Within r²SCAN+rVV10, KYGa2I6 (R3) is found to have a shortest Y–I bond length of 3.01 angstrom, a shortest Ga–I bond length of 3.16 angstrom and a shortest K–I bond length of 3.43 angstrom.
Li4ScSbO6 (C2) was studied in r2SCAN, where its effective mass of holes at an angle of 9° to [101] equals 1.4 mₑ, its effective mass of holes at an angle of 8° to [10−1] equals 5.0 mₑ and its b-axis hole effective mass equals 9.8 mₑ.
Ti3Rh2Pd3 (P-62m) was studied in r2SCAN, where its wavelength of the dip in reflectivity equals 540 nm and its dip reflectivity R_dip equals 50 %.
Within r2SCAN, Rb2NpZrO6 (Fm-3m) is found to have a shortest Np–O bond length of 2.08 angstrom, a shortest Zr–O bond length of 2.12 angstrom and a shortest Rb–O bond length of 2.98 angstrom.
Ta2Co3Ru (P63/mmc) was studied in r2SCAN, where its principal component of the electric field gradient at the tantalum site equals -1.06 ×10²¹ V/m², its (V_xx − V_yy)/V_zz at the Ta site equals 0.27, its Ta NQCC (absolute value) equals 80.9 MHz, its maximum tantalum nuclear quadrupole resonance (NQR) frequency equals 17.2 MHz, its principal component of the electric field gradient at the cobalt site equals 2.25 ×10²¹ V/m² and its (V_xx − V_yy)/V_zz at the Co site equals 0.14.
ordered Hf0.5Zr0.5O2 (P-1) was studied in HSE06, where its calculated minimum direct band gap equals 5.44 eV, its calculated band-gap energy (incl. SOC) equals 5.38 eV and its calculated E_g^dir (with SOC) equals 5.44 eV.
Sc2CrSi2 (C2/m) was studied in r2SCAN, where its average Bader charge of Sc equals 1.49 e, its average Bader charge of Cr equals 0.19 e and its average Bader charge of Si equals -1.59 e.
RbAgMoO4 (P21/m) was studied in HSE06, where its calculated minimum direct band gap equals 4.17 eV and its calculated band-gap energy (incl. SOC) equals 4.14 eV.
Within r2SCAN, Ti6NbIr5 (Cmmm) is found to have a V/N of 15.1 Å^3/atom.
LaMgPdCu (R3m) was studied in r2SCAN, where its unscreened Drude plasma energy equals 4.64 eV, its minimum unscreened ħω_p over polarizations equals 3.15 eV, its lowest plasmon frequency equals 10.97 eV, its localised surface plasmon Q factor (−ε_1/ε_2) for 633 nm light equals 0.51, its absorptance averaged over the solar spectrum in the opaque limit equals 39 % and its visible transmittance T_vis at a film thickness of 10 nm equals 39 %.
Pb3Mn5V2O16 (P-3m1) was studied in r²SCAN+U, where its effective valence band density of states (300 K) equals 4.7e+20 per cm³, its E(VB) − E(VB−1) in the spin channel of the valence-band maximum equals 0.00 eV and its ΔE to VB top of opposite spin equals 1.40 eV.
NH3 (anhydrous ammonia) (P213) was studied in HSE06, where its calculated minimum direct band gap equals 6.25 eV and its calculated band-gap energy (incl. SOC) equals 6.25 eV.
When SrY2O4 (Pnma) is measured, the band gap is 6.1 eV (vacuum-ultraviolet reflectance). Within GW (G0W0 from r²SCAN), SrY2O4 (strontium yttrium oxide) (Cmcm) is found to have a calculated E_g of 5.44 eV.
Within r2SCAN, Cs3MgH5 (I4/mcm) is found to have an in-plane (ab) electron effective mass of 1.2 mₑ and an effective electron mass in the c direction of 0.61 mₑ.
Experiment gives Pd (fcc, Fm-3m) a Curie-Weiss temperature of -228 K (from high-temperature Curie-Weiss fit). Within r2SCAN, hexagonal close-packed palladium is found to have a Curie temperature of 441 K, a MFA critical temperature T_c of 521 K, a Weiss constant θ of 521 K and a magnon bandwidth of 880 meV.
Ta5W4Ir (P4/mmm) was studied in r2SCAN, where its formation energy per atom equals -0.21 eV atom⁻¹.
Within r²SCAN+U, FeOF (Pnma) is found to have a calculated minimum direct band gap of 2.93 eV.
Y2Fe2Al (P4/mbm) was studied in r2SCAN, where its ρλ product along the least favorable axis equals 19.1 ×10⁻¹⁶ Ω m² and its spin polarisation of the current equals 41 %.
CsHgBeF6 (C2) was studied in r2SCAN, where its V/N equals 17.7 Å^3/atom.
Within r²SCAN+rVV10, SbCNS3F6 (P-1) is found to have a conduction-band density-of-states effective mass of 13 mₑ, an electron effective density of states (Nc) at room temperature of 1.2e+21 per cm³, an energy of the next same-spin conduction band above the lowest conduction band of 0.00 eV, a hole effective mass of 14 mₑ, a density of states effective mass of holes of 12 mₑ and an effective valence band density of states (300 K) of 1.1e+21 per cm³.
Within r²SCAN+rVV10, 2H-niobium diselenide (P63/mmc) is found to have a shortest Nb–Se bond length of 2.61 angstrom.
Within r2SCAN, Ca2AuAs2 (C2/m) is found to have a shortest As–As bond length of 2.47 angstrom, a shortest Au–As bond length of 2.52 angstrom and a shortest Ca–As bond length of 2.93 angstrom.
Within r²SCAN+U, SrVF4 (C2/c) is found to have a mean atoms-in-molecules (AIM) basin volume for Sr of 16.4 Å3, a mean atoms-in-molecules (AIM) basin volume for V of 11.0 Å3 and a mean atoms-in-molecules (AIM) basin volume for F of 14.9 Å3.
Ta2Nb5W5 (C2/m) was studied in r2SCAN, where its stiffness coefficient c11 equals 311 GPa, its stiffness coefficient c12 equals 182 GPa, its stiffness coefficient c13 equals 200 GPa, its stiffness coefficient c22 equals 360 GPa, its stiffness coefficient c23 equals 170 GPa and its stiffness coefficient c33 equals 299 GPa.
Within r²SCAN+rVV10, Hg2AsCl (Pmma) is found to have a formation energy per atom of -0.36 eV atom⁻¹.
K3LaCe2Se6 (C2/m) was studied in r²SCAN+rVV10, where its principal component of the electric field gradient at the lanthanum site equals 4.27 ×10²¹ V/m², its (V_xx − V_yy)/V_zz at the La site equals 0.01, its La NQCC (absolute value) equals 21.3 MHz and its maximum lanthanum nuclear quadrupole resonance (NQR) frequency equals 4.55 MHz.
Within r2SCAN, Sn-119 Moessbauer spectrometry of Sr2YPt4Sn3 (P-4m2) is found to have a mean isomer shift δ with respect to CaSnO3 or SnO2 of 1.63 mm/s.
Within r2SCAN, Ba4SrRu3O12 (P63mc) is found to have a mean atoms-in-molecules (AIM) basin volume for Ba of 23.1 Å3, a mean atoms-in-molecules (AIM) basin volume for Sr of 14.9 Å3, a mean atoms-in-molecules (AIM) basin volume for Ru of 9.9 Å3 and a mean atoms-in-molecules (AIM) basin volume for O of 13.2 Å3.
V2RuRh3 (P2/m) was studied in r2SCAN, where its largest sphere-integrated spin magnetic moment equals 0.73 Bohr magnetons.
Within r²SCAN+rVV10, Rb2SiOSe2 (C2/m) is found to have an electron effective mass of 0.35 mₑ.
Within r2SCAN, Zr2MnOs3 (R-3m) is found to have a mean interband ε″ (800–2500 nm) of 57.
Within r2SCAN, BaMgPtGa2 (Imm2) is found to have a shortest Pt–Ga bond length of 2.54 angstrom, a shortest Mg–Pt bond length of 2.65 angstrom and a shortest Ba–Ga bond length of 3.43 angstrom.